Computed values

Pt₉B [P3̄1m] was studied in DFT-r2SCAN, where its average volume per atom equals 14.7 Å3/atom.
Ir2Se3 [Pbcn] (no spin) was studied in HSE06+D3, where its average volume per atom equals 17.5 Å3/atom.
cobalt tantalate (CoTa₂O₆) [Fddd] was studied in r²SCAN+U, where its average volume per atom equals 12.6 Å3/atom. Experimentally, CoTa2O6 (P42/mnm) has a volume of 11.43 Å³/atom (diffraction).
Ti₂WIn [Fm3̄m] was studied in DFT-r2SCAN, where its average volume per atom equals 17.1 Å3/atom.